Calculated properties

## Mg2CdO3 in Cc
DFT (r2SCAN) results
average volume per atom: 13.1 Å3/atom

## Ag2CuF6 in P21/c
DFT (r2SCAN) results
average volume per atom: 13.6 Å3/atom

## Bi2P4O13 in C2/c
DFT (r2SCAN) results
average volume per atom: 13.9 Å3/atom
experiment: volume 13.81 Å³/atom (diffraction)

## Hg4CdS5 in P3m1
r²SCAN+rVV10 results
average volume per atom: 25.5 Å3/atom

## BaAsS2 in P21/c
r²SCAN+rVV10 results
average volume per atom: 27.6 Å3/atom

## Sr3OsO6 in P-1
DFT (r2SCAN) results
average volume per atom: 14.7 Å3/atom

## V3CP in Cmcm
DFT (r2SCAN) results
average volume per atom: 11.2 Å3/atom

## WO3 in P212121
DFT (r2SCAN) results
average volume per atom: 13.3 Å3/atom
experiment: WO3 (P21/c): volume 13.22 Å³/atom (diffraction)

## Mn3TeO8 in P1
r²SCAN+U results
average volume per atom: 10.3 Å3/atom

## BaBi2Ga2O7 in C2
DFT (r2SCAN) results
average volume per atom: 17.9 Å3/atom

## YbAgS2 in I41/amd
DFT (r2SCAN) results
average volume per atom: 21.0 Å3/atom
experiment: volume 21.16 Å³/atom (diffraction)

## AlAsO3 in R-3
r²SCAN+rVV10 results
average volume per atom: 12.3 Å3/atom

## Lu2V2O7 in P1
r²SCAN+U results
average volume per atom: 13.9 Å3/atom

## betaII-Li3VO4
DFT (r2SCAN) results
average volume per atom: 10.5 Å3/atom
experiment: volume 10.65 Å³/atom (diffraction)

## N-phase NaNbO3
DFT (r2SCAN) results
average volume per atom: 12.0 Å3/atom
experiment: volume 11.93 Å³/atom (84 K, diffraction)

## Ta3Se4 in P63/m
DFT (r2SCAN) results
average volume per atom: 21.7 Å3/atom

## Zn2OSe in I-42d
DFT (r2SCAN) results
average volume per atom: 16.4 Å3/atom

## Na2Cu2ZrS4 in C2/m
DFT (r2SCAN) results
average volume per atom: 18.5 Å3/atom

## SrMn3(CO3)4 in R32
r²SCAN+U results
average volume per atom: 11.4 Å3/atom

## CaZn5 in P6/mmm
DFT (r2SCAN) results
average volume per atom: 17.0 Å3/atom

## ThSi2-type YSi2
DFT (r2SCAN) results
average volume per atom: 19.2 Å3/atom
experiment: YSi2 (P6/mmm): volume 17.53 Å³/atom (diffraction)

## GaTaF6 in Fm-3m
DFT (r2SCAN) results
average volume per atom: 23.2 Å3/atom

## La6TeO12 in R-3
DFT (r2SCAN) results
average volume per atom: 16.2 Å3/atom

## Mg2Te2O7 in Cm
DFT (r2SCAN) results
average volume per atom: 13.2 Å3/atom

## LiGaBr3 in P21/m
r²SCAN+rVV10 results
average volume per atom: 26.4 Å3/atom

## NASICON-type AgZr2(PO4)3
DFT (r2SCAN) results
average volume per atom: 14.4 Å3/atom

## FeSb2O6 in P42/mnm
r²SCAN+U results
average volume per atom: 11.5 Å3/atom

## Sr2SiO4 in Fddd
DFT (r2SCAN) results
average volume per atom: 15.1 Å3/atom

## Ag3AsS4 in I-42m
DFT (r2SCAN) results
average volume per atom: 22.7 Å3/atom
experiment: Ag3AsS4 (Pmn21): volume 22.33 Å³/atom (diffraction)

## CuAlGeSe4 in I-4
DFT (r2SCAN) results
average volume per atom: 23.4 Å3/atom

## CaZnOS in P63mc
DFT (r2SCAN) results
average volume per atom: 17.3 Å3/atom

## CeCdAsO in P4/nmm
DFT (r2SCAN) results
average volume per atom: 20.3 Å3/atom
experiment: volume 20.05 Å³/atom (diffraction)